MnAl3 (No. 221), at a pressure of 12 GPa by DFT-PBEsol => volume 12.8 Å³/atom
MnCo2Sn4 (No. 166) by r2SCAN+rVV10 => formation energy 0.23 eV/atom
In2Al3As2Sb3 (No. 160), -1.5% biaxial strain parallel to (0001) by DFT-HSE06 => lowest optical phonon at the zone centre (negative if imaginary) 35.92 cm⁻¹
KNa2SbSeS3 (No. 8) by PET-OMAD-S+D3(BJ) (machine-learned potential) => bulk modulus 24 GPa
In4AsP3 (Pm-3m), +1% uniaxial strain along [110] by PET-OMat-S (machine-learned potential) => energy relative to the unstrained cell 0.503 meV/atom, uniaxial stress, positive in tension 0.719 GPa
Hf3TiCN3 (No. 123), lattice fixed to that of Hf3ZrCN3 by DFT-r2SCAN => mean distance to the nearest neighbour 2.242 Å, mean distance from the Ti site to its 6 nearest neighbours 2.290 Å
LaSc2InN4 (No. 47) by PET-OMat-S (machine-learned potential) => volume 13.8 Å³/atom
SiN2 (No. 205) by DFT (LDA) (remark: without LO-TO splitting) => highest zone-center phonon frequency 1045 cm-1
Ag4Ge2Te5S (Cm) by DFT-r2SCAN => formation energy -0.10 eV/atom
V2Ni (Fmmm), +2% biaxial strain in the (010) plane, other dimensions held by r2SCAN-L => density of states within about 0.2 eV of the Fermi level 1.102 states/eV per atom, mean Fermi velocity 3.074 10⁵ m/s, energy relative to the unstrained cell 13.07 meV/atom, mean in-plane stress, positive in tension 8.303 GPa
LaNi4Si (No. 65) by SG4 => computed band gap 0.00 eV
AlAsS3Se (No. 1) by DD-RSH-CAM => computed smallest direct gap 3.135 eV
Ag2CuAsS4 (I-4) by DFT-HSE06 => computed smallest direct gap 1.550 eV, hole mass (harmonic mean over directions) 0.418 m_e
CuMn2InS4 (No. 121), lattice fixed to that of CuMn2InSe4 by DFT-HSE06 (remark: without LO-TO splitting) => highest zone-center phonon frequency 274 cm-1
SnGe2 (No. 164), -0.5% biaxial strain parallel to (0001) by DFT-HSE06 => volume 26.6 Å³/atom
InTaO4 (Cmmm), on the lattice of GaTaO4 by SG4 (remark: without LO-TO splitting) => highest zone-center phonon frequency 950 cm-1; vs measured: unstrained InTaO4 (P2/c): highest zone-centre phonon 829 cm⁻¹ (powder, Raman scattering)
BiSbIn2O6 (No. 31) by DFT-PBEsol (remark: doubtful) => hole mass (harmonic mean over directions) 3.080 m_e
cadmium gallium oxide (CdGa2O4) (No. 111), +2.4% biaxial strain parallel to (001) by PBEsol+D3 => computed band gap 1.31 eV; vs measured: unstrained CdGa2O4 (Fd-3m): band gap 3.5 eV (powder, diffuse reflectance)
Cs3F2I (No. 164) by HSE06+BSE => refractive index at 589 nm with excitons 1.800
Na2MgHgF6 (R3), -1% uniaxial strain along [1-100] by HSEsol => computed smallest direct gap 4.985 eV
Ag2Te3Mo3O16 (No. 5) by GW (G0W0 from r2SCAN) => computed band gap 3.52 eV; vs measured: band gap 2.85 eV
LaAgTe2 (No. 113) by DFT-r2SCAN (remark: doubtful: it includes the strain energy of another functional's geometry) => formation energy -1.17 eV/atom
V4WRu (No. 65) by r2SCAN+D3(BJ) => volume 13.4 Å³/atom
Zr2Ru (No. 164), lattice fixed to that of Ta2Ru by DFT-HSE06 => computed band gap 0.00 eV
Rb2KTeH (No. 123) by DFT-PBEsol => formation energy -0.68 eV/atom
LaCu4In (F-43m) by DFT-r2SCAN => formation energy -0.23 eV/atom
ZnFeP2O7 (No. 1) by DFT-PBEsol (remark: without LO-TO splitting) => highest zone-center phonon frequency 1094 cm-1
CrB-type NbB (Cmcm), +4.5% biaxial strain in the (010) plane, other dimensions held by DFT-HSE06 (remark: without LO-TO splitting) => highest zone-center phonon frequency 511 cm-1
Ag2ZnSiS4 (No. 82), uniaxial [110] strain of -0.8% by DFT-HSE06 => mean transverse strain 0.289 %
Sc3ZnAl2 (P4/mmm), +3% biaxial strain in the (110) plane by MACE-MPA-0 (machine-learned potential) => energy relative to the unstrained cell 17.32 meV/atom, mean in-plane stress, positive in tension 4.405 GPa
Sr2CaLaIr (No. 123) by HISS => volume 40.9 Å³/atom
Mg2GeSiSb4 (No. 82) by DFT-PBEsol => volume 30.5 Å³/atom